We ran r2SCAN+D4 on zinc-blende CdTe [F-43m] and found that its cell volume per atom is 35 Å³/atom. Experimentally, CdTe (F-43m) has a volume of 34.01 Å³/atom (diffraction).
When fluorite-type LaH2 [Fm-3m] (at p = 5 GPa) is calculated with PET-OMat-S (machine-learned potential), the cell volume per atom is 14 Å³/atom. As measured, LaH2 (Fm-3m) at ambient pressure has a volume of 15.09 Å³/atom (diffraction).
When Rb [Fm-3m] is calculated with rev-vdW-DF2, the cell volume per atom is 86 Å³/atom. When Rb (Im-3m) is measured, the volume is 88.23 Å³/atom (77 K, diffraction).
When SrCa [P4/mmm] is calculated with PET-OMAD-S (machine-learned potential), the cell volume per atom is 46 Å³/atom.